DFT results

We ran r2SCAN on W$_3$VCN (Imm2, No. 44) ((010) biaxial strain, ε = -1.5%) and found that its unit-cell parameter a is 4.152 angstrom, its unit-cell parameter b is 4.277 angstrom, its lattice parameter c is 7.750 angstrom, its crystallographic density D$_x$ is 15.16 g cm⁻³, its average nearest-neighbor distance ⟨d$_{NN}$⟩ is 2.049 angstrom and its shortest C nearest-neighbour distance is 2.060 angstrom.

When LiNbO3-type LiTaO$_3$ (pressurized to 10 GPa) is calculated with r2SCAN, the unit-cell parameter a is 5.012 angstrom, the lattice parameter c is 13.58 angstrom, the crystallographic density D$_x$ is 7.953 g cm⁻³, the average nearest-neighbor distance ⟨d$_{NN}$⟩ is 1.908 angstrom, the shortest Li nearest-neighbour distance is 1.945 angstrom and the longest center-to-vertex distance in the Li coordination polyhedron is 2.206 angstrom. As measured, LiTaO3 (R3c) at ambient pressure has a = 5.154, c = 13.783 Å (single crystal) and a density of 7.454 g/cm³.

When Y$_2$S$_3$ (P$\bar{3}$m1, No. 164) is calculated with r2SCAN+D3(BJ), the unit-cell parameter a is 4.017 angstrom, the lattice parameter c is 8.985 angstrom, the crystallographic density D$_x$ is 3.624 g cm⁻³, the average nearest-neighbor distance ⟨d$_{NN}$⟩ is 2.675 angstrom and the average bond length from Y to its 6 closest atoms is 2.768 angstrom. Measurements on Y2S3 (monoclinic, P21/m) find a density of 3.87 g/cm³ (theoretical density).

When BaSi6N8O (Imm2) (-3.6% biaxial strain in the (001) plane) is calculated with r2SCAN, the unit-cell parameter a is 7.828 angstrom, the unit-cell parameter b is 9.366 angstrom, the lattice parameter c is 4.916 angstrom, the crystallographic density D$_x$ is 3.998 g cm⁻³, the average nearest-neighbor distance ⟨d$_{NN}$⟩ is 1.726 angstrom and the shortest Ba nearest-neighbour distance is 2.798 angstrom. In experiments on BaSi6N8O (Imm2), a = 8.105, b = 9.678, c = 4.837 Å (single crystal, single-crystal X-ray diffraction, on the paper's own axes).

When AgAlSe$_2$O$_8$ (C2/m, No. 12) is calculated with r2SCAN, the unit-cell parameter a is 8.099 angstrom, the unit-cell parameter b is 5.314 angstrom, the lattice parameter c is 7.238 angstrom, the crystallographic density D$_x$ is 4.489 g cm⁻³, the average nearest-neighbor distance ⟨d$_{NN}$⟩ is 1.724 angstrom and the lattice parameter β (conventional cell) is 92.24 deg.

We ran r2SCAN on RbInO2 (R-3m) (-1.5% uniaxial strain along [0001]) and found that its unit-cell parameter a is 3.363 angstrom, its lattice parameter c is 18.93 angstrom, its crystallographic density D$_x$ is 6.242 g cm⁻³, its average nearest-neighbor distance ⟨d$_{NN}$⟩ is 2.382 angstrom, its shortest Rb nearest-neighbour distance is 2.820 angstrom and its longest center-to-vertex distance in the Rb coordination polyhedron is 2.820 angstrom.

We ran r2SCAN on Hg$_3$ZnTe$_4$ (Pm, No. 6) (uniaxial [100] strain of -1.2%) and found that its unit-cell parameter a is 7.410 angstrom, its unit-cell parameter b is 4.563 angstrom, its lattice parameter c is 7.922 angstrom, its crystallographic density D$_x$ is 7.300 g cm⁻³, its average nearest-neighbor distance ⟨d$_{NN}$⟩ is 2.744 angstrom and its shortest Te nearest-neighbour distance is 2.653 angstrom.

When HfNi$_5$ (Cmmm, No. 65) ((100) biaxial strain, ε = +1.5%) is calculated with r2SCAN, the unit-cell parameter a is 3.580 angstrom, the unit-cell parameter b is 10.87 angstrom, the lattice parameter c is 3.708 angstrom, the crystallographic density D$_x$ is 10.86 g cm⁻³, the average nearest-neighbor distance ⟨d$_{NN}$⟩ is 2.490 angstrom and the shortest Hf nearest-neighbour distance is 2.577 angstrom.

We ran r2SCAN+D3(BJ) on PdSe$_2$Br$_2$Cl$_4$ (P$\bar{1}$, No. 2) (pressurized to 4 GPa) and found that its unit-cell parameter a is 4.996 angstrom, its unit-cell parameter b is 5.702 angstrom, its lattice parameter c is 7.766 angstrom, its crystallographic density D$_x$ is 4.474 g cm⁻³, its average nearest-neighbor distance ⟨d$_{NN}$⟩ is 2.241 angstrom and its shortest Cl nearest-neighbour distance is 2.152 angstrom.

When Zn2SnGeN4 (I-4) (-0.5% uniaxial strain along [001]) is calculated with r2SCAN, the unit-cell parameter a is 4.655 angstrom, the lattice parameter c is 9.120 angstrom, the crystallographic density D$_x$ is 6.353 g cm⁻³, the average nearest-neighbor distance ⟨d$_{NN}$⟩ is 1.938 angstrom, the shortest Zn nearest-neighbour distance is 2.034 angstrom and the longest center-to-vertex distance in the Zn coordination polyhedron is 2.058 angstrom.

We ran HSE06 on Si$_2$CN$_4$ (Aea2, No. 41) and found that its unit-cell parameter a is 5.485 angstrom, its unit-cell parameter b is 13.90 angstrom, its lattice parameter c is 4.858 angstrom, its crystallographic density D$_x$ is 2.227 g cm⁻³, its average nearest-neighbor distance ⟨d$_{NN}$⟩ is 1.488 angstrom and its shortest N nearest-neighbour distance is 1.198 angstrom. In experiments on it, a = 5.44, b = 13.58, c = 4.81 Å (powder, diffraction, on the paper's own axes).

When Cs$_2$Ga$_2$BrCl$_5$ (P1, No. 1) ((001) biaxial strain, ε = +2%) is calculated with PBEsol, the unit-cell parameter a is 6.310 angstrom, the unit-cell parameter b is 7.367 angstrom, the lattice parameter c is 8.329 angstrom, the crystallographic density D$_x$ is 3.087 g cm⁻³, the average nearest-neighbor distance ⟨d$_{NN}$⟩ is 2.516 angstrom and the shortest Cs nearest-neighbour distance is 3.514 angstrom.

We ran r2SCAN on TaNiCo4 (F-43m) and found that its unit-cell parameter a is 6.587 angstrom, its crystallographic density D$_x$ is 11.05 g cm⁻³ and its average nearest-neighbor distance ⟨d$_{NN}$⟩ is 2.462 angstrom.

When SrPtZnAl$_2$ (I4mm, No. 107) is calculated with r2SCAN, the unit-cell parameter a is 4.281 angstrom, the lattice parameter c is 11.06 angstrom, the crystallographic density D$_x$ is 6.587 g cm⁻³ and the average nearest-neighbor distance ⟨d$_{NN}$⟩ is 2.678 angstrom.

We ran r2SCAN on PtPdNi2Si2 (P4mm) and found that its unit-cell parameter a is 3.543 angstrom, its lattice parameter c is 6.020 angstrom, its crystallographic density D$_x$ is 10.44 g cm⁻³ and its average nearest-neighbor distance ⟨d$_{NN}$⟩ is 2.319 angstrom.

When BaPdSi$_3$ (Fmm2, No. 42) is calculated with PBEsol, the unit-cell parameter a is 6.182 angstrom, the unit-cell parameter b is 6.192 angstrom, the lattice parameter c is 10.07 angstrom, the crystallographic density D$_x$ is 5.652 g cm⁻³, the average nearest-neighbor distance ⟨d$_{NN}$⟩ is 2.639 angstrom and the average bond length from Si to its 4 closest atoms is 2.535 angstrom.